Calculated properties

| formula | space group | case | measured | method | remark | result |
|---|---|---|---|---|---|---|
| In3AlAs4 | No. 160 | neutral point defect V_As (site 6 of 8), 48-atom simulation cell | - | HSE | doubtful: the moment doesn't fit the electron count, so bands are partly filled on this k-mesh | calculated widest gap near the Fermi level 0.391 eV; calculated gap between filled and empty levels 0.000 eV; net spin moment of the cell 0.501 μB; largest spin moment on one atom 0.086 μB |
| Sc7NiBr12 | No. 148 | neutral point defect V_Sc (next to 6 Br), 40-atom simulation cell | - | r²SCAN | - | calculated widest gap near the Fermi level 0.564 eV; calculated gap between filled and empty levels 0.000 eV |
| tetragonal cesium strontium chloride | - | - | - | HSE | - | calculated widest gap near the Fermi level 6.475 eV; calculated gap between filled and empty levels 6.475 eV |
| Mg3Ga2SnO8 | Cm | - | - | HISS | - | calculated widest gap near the Fermi level 5.114 eV; calculated gap between filled and empty levels 5.114 eV |
| Na2TlPS4 | No. 121 | - | - | mBEEF | - | calculated widest gap near the Fermi level 3.346 eV; calculated gap between filled and empty levels 3.346 eV |
| zircon (ZrSiO4) | - | point defect C_O, 1-in-24 replacement | undoped ZrSiO4 (I41/amd): band gap = 7.1 eV (estimate from synchrotron-excited luminescence spectra) | WC | doubtful | calculated widest gap near the Fermi level 1.414 eV |
| MgHgZn2Te4 | I-4 | - | - | HSE | - | calculated widest gap near the Fermi level 1.714 eV; calculated gap between filled and empty levels 1.714 eV |
| LiLa2MoO6 | No. 14 | neutral point defect V_La, 40-atom simulation cell | - | r²SCAN | - | calculated widest gap near the Fermi level 2.359 eV; calculated gap between filled and empty levels 0.367 eV |
| Bi3SbSeTe5 | No. 160 | - | - | PBEsol+D3(BJ) | - | calculated widest gap near the Fermi level 0.417 eV; calculated gap between filled and empty levels 0.417 eV |
| γ-tellurium dioxide | No. 19 | - | TeO2 (P41212): optical gap = 3.69 eV (from a Tauc plot for an indirect gap, at room temperature, by diffuse reflectance, on a powder) | WC | - | calculated widest gap near the Fermi level 3.018 eV; calculated gap between filled and empty levels 3.018 eV |
| RaB2SnO6 | No. 148 | neutral point defect B_i, 40-atom simulation cell | - | HSE | - | calculated widest gap near the Fermi level 2.736 eV; net spin moment of the cell 1 μB; largest spin moment on one atom 0.396 μB |
| In3Al5P8 | No. 160 | - | - | HSE | - | calculated widest gap near the Fermi level 1.902 eV; calculated gap between filled and empty levels 1.902 eV |
| 3R-ScCuO2 | - | - | optical gap = 3.88 eV (3-layer polytype, powder, UV-vis absorption spectra) | DSH | - | calculated widest gap near the Fermi level 4.522 eV; calculated gap between filled and empty levels 4.522 eV |
| Bi2Ge3O9 | No. 176 | point defect Ti_Ge, 1-in-6 replacement | - | DD-r²SCANH | - | calculated widest gap near the Fermi level 5.648 eV; calculated gap between filled and empty levels 5.648 eV |
| InGaAl4As6 | No. 156 | neutral point defect V_Ga, 48-atom simulation cell | - | GGA-PBEsol | doubtful: the moment doesn't fit the electron count, so bands are partly filled on this k-mesh | calculated widest gap near the Fermi level 0.630 eV; calculated gap between filled and empty levels 0.000 eV |
| cadmium diarsenide (CdAs2) | No. 33 | neutral point defect V_As (site 1 of 2), 24-atom simulation cell | undoped CdAs2 (I4122): band gap = 1.0 eV (298 K) | LDA | - | calculated widest gap near the Fermi level 0.324 eV; calculated gap between filled and empty levels 0.000 eV |
| Al2O3 | Pbcn | - | Al2O3 (α (corundum), R-3c): band gap = 9.0 eV (approximate value) | HISS | - | calculated widest gap near the Fermi level 8.896 eV; calculated gap between filled and empty levels 8.896 eV |
| manganese hexafluorotitanate (MnTiF6) | No. 225 | neutral point defect He_i, 32-atom simulation cell | - | DD-r²SCANH | - | calculated widest gap near the Fermi level 6.159 eV; calculated gap between filled and empty levels 6.159 eV; net spin moment of the cell 20 μB; largest spin moment on one atom 4.500 μB |
| Ga5Al3P8 | No. 8 | neutral point defect V_P (site 5 of 8), 32-atom simulation cell | - | HSE | - | calculated widest gap near the Fermi level 0.708 eV; calculated gap between filled and empty levels 0.000 eV |
| ZrSe2Br2 | No. 12 | - | - | HISS | - | calculated widest gap near the Fermi level 2.357 eV; calculated gap between filled and empty levels 2.357 eV |
| α-magnesium sesquicarbide | - | - | - | LDA | - | calculated widest gap near the Fermi level 1.595 eV; calculated gap between filled and empty levels 1.595 eV |
| K2NaInAs2 | No. 15 | neutral point defect Na_i, 24-atom simulation cell | - | HSE | - | calculated widest gap near the Fermi level 1.071 eV; calculated gap between filled and empty levels 0.000 eV |
| Ge3Sn2SiN8 | No. 6 | - | - | LAK | - | calculated widest gap near the Fermi level 2.229 eV; calculated gap between filled and empty levels 2.229 eV |
| chalcopyrite cadmium germanium phosphide | - | - | band gap = 1.7 eV (single crystal, absorption edge and electroreflectance) | DD-r²SCANH | - | calculated widest gap near the Fermi level 1.608 eV; calculated gap between filled and empty levels 1.608 eV |
| Lu2ScAlO6 | C2/m | - | - | HSE | - | calculated widest gap near the Fermi level 5.542 eV; calculated gap between filled and empty levels 5.542 eV |
| In5Al2Sb7 | No. 8 | point defect Cd_In (site 1 of 5), 1-in-15 replacement | - | r²SCAN | - | calculated widest gap near the Fermi level 0.340 eV; calculated gap between filled and empty levels 0.000 eV |
| double perovskite MgLa2GeO6 | - | point defect Si_Ge, 1-in-4 replacement | - | DD-RSH-CAM | - | calculated widest gap near the Fermi level 7.090 eV; calculated gap between filled and empty levels 7.090 eV |
| GaAlSb2 | No. 160 | - | - | HSE | - | calculated widest gap near the Fermi level 1.163 eV; calculated gap between filled and empty levels 1.163 eV |
| fergusonite lanthanum niobate | - | - | band gap = 4.35 eV (monoclinic fergusonite, powder, UV-vis diffuse reflectance) | HSE | - | calculated widest gap near the Fermi level 5.699 eV; calculated gap between filled and empty levels 5.699 eV |
| β-cristobalite silica | No. 122 | - | SiO2 (phase not stated): band gap = 9.0 eV (indirect) | Hartree-Fock | - | calculated widest gap near the Fermi level 15.67 eV; calculated gap between filled and empty levels 15.67 eV |
| WMo4Se10 | No. 8 | point defect Br_Se (site 2 of 10), 1-in-20 replacement | undoped Mo0.8W0.2Se2 (alloy, P63/mmc): smallest direct gap = 1.55 eV (single crystal, 300 K, A exciton transition energy, exciton binding not added, piezoreflectance) | MGGAC | - | calculated widest gap near the Fermi level 0.952 eV; calculated gap between filled and empty levels 0.000 eV |
| delafossite YCuO2 | R-3m | - | YCuO2 (phase not stated): optical gap = 3.5 eV | r²SCAN | - | calculated widest gap near the Fermi level 2.961 eV; calculated gap between filled and empty levels 2.961 eV |